DFT results

formula  space group  theory  remark  bulk elastic modulus [GPa]  experiment
Fe3Co2  I4/mmm  PET-OMat-S (machine-learned potential)  -  177  -
SrZnOTe  Cmcm  SevenNet-l3i5 (machine-learned potential)  -  47  -
YSc2N3  Immm  SevenNet-l3i5 (machine-learned potential)  -  180  -
MgNi2Ga  Fm-3m  r²SCAN  -  139  -
Sc3PbC  Pm-3m  GGA-PBEsol  -  105  -
TiNbS4  Cmmm  PET-OMat-S (machine-learned potential)  -  86  -
PbSn3O8  Cmmm  MACE-MPA-0 (machine-learned potential)  -  159  -
B2 AlRu  Pm-3m  GGA-PBE  -  204  bulk modulus 208 GPa (polycrystal, experimental column of Table 8)
AuScSe2  P3m1  SevenNet-0 (machine-learned potential)  doubtful: it relaxed to a cell whose proportions differ from the given one's by over 8%  18  -
FeMnF4  Cmmm  SevenNet-0 (machine-learned potential)  -  80  -
SnSi11  R3  PET-OMat-S (machine-learned potential)  -  80  -
CsCl-type YRh  -  PET-OMAD-S (machine-learned potential)  -  110  -